DFT-r2SCAN predicts that Y2Mn3RuGe4 (space group P-4m2) has a shear modulus of 63.4 GPa, a Young's modulus of 158 GPa, a Poisson ratio of 0.25, a density of 6.88 g/cm³, a hydrostatic bulk modulus of 104 GPa and a universal anisotropy index of 0.03. DFT-r2SCAN gives tetragonal LaFe<sub>2</sub>GeP (space group #107) a shear modulus of 56.3 GPa, a Young's modulus of 139 GPa, a Poisson ratio of 0.24, a density of 6.78 g/cm³, a hydrostatic bulk modulus of 82.4 GPa and a universal anisotropy index of 1.7. DFT-r2SCAN predicts that monoclinic K<sub>3</sub>PuO<sub>4</sub>(OH)<sub>2</sub>·2H<sub>2</sub>O (space group #14) has a shear modulus of 15.1 GPa, a Young's modulus of 39.5 GPa, a Poisson ratio of 0.31, a density of 3.79 g/cm³, a hydrostatic bulk modulus of 33.6 GPa and a universal anisotropy index of 1.0. DFT-r2SCAN predicts that cubic MgAuSb (space group #216) has a shear modulus of 28.4 GPa, a Young's modulus of 76.0 GPa, a Poisson ratio of 0.34, a density of 8.38 g/cm³, a hydrostatic bulk modulus of 79.4 GPa and a universal anisotropy index of 0.80. DFT-r2SCAN predicts that monoclinic AgPdO(AsO<sub>4</sub>) (space group #15) has a shear modulus of 36.4 GPa, a Young's modulus of 98.3 GPa, a Poisson ratio of 0.35, a density of 6.24 g/cm³, a hydrostatic bulk modulus of 105 GPa and a universal anisotropy index of 1.8. DFT-r2SCAN gives AgAu4 (space group I4/m) a shear modulus of 23.9 GPa, a Young's modulus of 67.8 GPa, a Poisson ratio of 0.42, a density of 17 g/cm³, a hydrostatic bulk modulus of 143 GPa and a universal anisotropy index of 0.94. DFT-r2SCAN gives orthorhombic Sr<sub>4</sub>PdCu<sub>3</sub> (space group #25) a shear modulus of 17.5 GPa, a Young's modulus of 44.3 GPa, a Poisson ratio of 0.26, a density of 4.79 g/cm³, a hydrostatic bulk modulus of 30.6 GPa and a universal anisotropy index of 0.48. DFT-r2SCAN predicts that monoclinic Ti<sub>3</sub>Cu<sub>4</sub>Ga<sub>2</sub> (space group #12) has a shear modulus of 68.7 GPa, a Young's modulus of 177 GPa, a Poisson ratio of 0.28, a density of 7.14 g/cm³, a hydrostatic bulk modulus of 133 GPa and a universal anisotropy index of 0.44. DFT-r2SCAN gives monoclinic Cu<sub>2</sub>In<sub>2</sub>Sn (space group #15) a shear modulus of 28.1 GPa, a Young's modulus of 74.5 GPa, a Poisson ratio of 0.32, a density of 7.83 g/cm³, a hydrostatic bulk modulus of 69.3 GPa and a universal anisotropy index of 0.78. r2SCAN+rVV10 predicts that tetragonal Sr<sub>7</sub>Bi<sub>3</sub>O<sub>2</sub> (space group #139) has a shear modulus of 21.9 GPa, a Young's modulus of 55.7 GPa, a Poisson ratio of 0.27, a density of 5.94 g/cm³, a hydrostatic bulk modulus of 39.1 GPa and a universal anisotropy index of 1.1. DFT-r2SCAN predicts that YPtGa3 (space group I4mm) has a shear modulus of 33.4 GPa, a Young's modulus of 90.6 GPa, a Poisson ratio of 0.36, a density of 8.74 g/cm³, a hydrostatic bulk modulus of 103 GPa and a universal anisotropy index of 0.26. DFT-r2SCAN predicts that trigonal Ba<sub>3</sub>CaRu<sub>2</sub>O<sub>9</sub> (space group #164) has a shear modulus of 78.6 GPa, a Young's modulus of 197 GPa, a Poisson ratio of 0.25, a density of 6.32 g/cm³, a hydrostatic bulk modulus of 132 GPa and a universal anisotropy index of 0.07. DFT-r2SCAN gives hexagonal Cu<sub>6</sub>InSn (space group #187) a shear modulus of 43.9 GPa, a Young's modulus of 118 GPa, a Poisson ratio of 0.34, a density of 9.16 g/cm³, a hydrostatic bulk modulus of 123 GPa and a universal anisotropy index of 0.33. r2SCAN+rVV10 gives KTbS2 (space group R-3m) a shear modulus of 32.3 GPa, a Young's modulus of 79.7 GPa, a Poisson ratio of 0.23, a density of 4.24 g/cm³, a hydrostatic bulk modulus of 49.3 GPa and a universal anisotropy index of 0.54. DFT-r2SCAN predicts that tetragonal FeIr<sub>2</sub> (space group #139) has a shear modulus of 156 GPa, a Young's modulus of 395 GPa, a Poisson ratio of 0.26, a density of 18 g/cm³, a hydrostatic bulk modulus of 277 GPa and a universal anisotropy index of 0.36. r2SCAN+rVV10 gives monoclinic Y<sub>3</sub>ScC<sub>2</sub> (space group #12) a shear modulus of 34.2 GPa, a Young's modulus of 87.9 GPa, a Poisson ratio of 0.28, a density of 4.29 g/cm³, a hydrostatic bulk modulus of 65.9 GPa and a universal anisotropy index of 2.9. r2SCAN+rVV10 gives orthorhombic Cs<sub>2</sub>PdSe<sub>2</sub> (space group #71) a shear modulus of 10.8 GPa, a Young's modulus of 29.0 GPa, a Poisson ratio of 0.35, a density of 5.56 g/cm³, a hydrostatic bulk modulus of 30.5 GPa and a universal anisotropy index of 11. DFT-r2SCAN gives rhombohedral SrCa<sub>2</sub>Mg<sub>9</sub> (space group #166) a shear modulus of 22.0 GPa, a Young's modulus of 53.6 GPa, a Poisson ratio of 0.22, a density of 1.91 g/cm³, a hydrostatic bulk modulus of 31.7 GPa and a universal anisotropy index of 0.18. r2SCAN+rVV10 predicts that K2CuNbSe4 (space group Fddd) has a shear modulus of 10.2 GPa, a Young's modulus of 26.7 GPa, a Poisson ratio of 0.31, a density of 4.02 g/cm³, a hydrostatic bulk modulus of 21.4 GPa and a universal anisotropy index of 2.1. DFT-r2SCAN gives rhombohedral Sr<sub>2</sub>Pd<sub>3</sub>O<sub>8</sub> (space group #166) a shear modulus of 40.5 GPa, a Young's modulus of 109 GPa, a Poisson ratio of 0.35, a density of 5.69 g/cm³, a hydrostatic bulk modulus of 119 GPa and a universal anisotropy index of 0.54. DFT-r2SCAN gives SrPd2SbAs (space group I4/mmm) a shear modulus of 31.0 GPa, a Young's modulus of 83.2 GPa, a Poisson ratio of 0.34, a density of 7.54 g/cm³, a hydrostatic bulk modulus of 86.5 GPa and a universal anisotropy index of 0.14. DFT-r2SCAN gives tetragonal TiNi<sub>15</sub>Sn<sub>4</sub> (space group #123) a shear modulus of 87.6 GPa, a Young's modulus of 228 GPa, a Poisson ratio of 0.30, a density of 9.47 g/cm³, a hydrostatic bulk modulus of 192 GPa and a universal anisotropy index of 0.54. r2SCAN+U gives Co1 Mg2 O6 W1 (space group R3) a shear modulus of 69.9 GPa, a Young's modulus of 182 GPa, a Poisson ratio of 0.30, a density of 6.07 g/cm³, a hydrostatic bulk modulus of 154 GPa and a universal anisotropy index of 0.54. DFT-r2SCAN predicts that defect chalcopyrite MnGa<sub>2</sub>Se<sub>4</sub> has a shear modulus of 21.4 GPa, a Young's modulus of 54.2 GPa, a Poisson ratio of 0.27, a density of 4.81 g/cm³, a hydrostatic bulk modulus of 38.8 GPa and a universal anisotropy index of 0.96. Experimentally, MnGa2Se4 (I-4) has a bulk modulus of 44 GPa (low-pressure tetragonal phase, high-pressure X-ray diffraction).